Simulation summary

crystal	experiment	theory	remark	lattice constant a [Å]	lattice constant b [Å]	mean distance to the nearest neighbour [Å]	shortest distance from Hg to another atom [Å]
montroydite (mercuric oxide)	a = 6.613, b = 5.521, c = 3.522 Å (diffraction, on the paper's own axes)	rev-vdW-DF2	doubtful	6.725	5.519	2.073	2.073